DFT results

Experimentally, ZrO2 (monoclinic, P21/c) at ambient pressure has a smallest direct gap of 5.3 eV (electron energy loss spectroscopy). According to DD-RSH-CAM, anatase-type ZrO2 (at 12 GPa) has a calculated smallest direct gap of 7.290 eV.